L10 FeNi (space group P4/mmm) | MEAM (force field) | cell volume per atom 11.5 A^3/atom; vs measured: volume = 11.49 Å³/atom (diffraction)
CdZn3S2Se2 (space group P3m1) | DFT-PBEsol | a 3.946 Å | cell length c 13.11 Å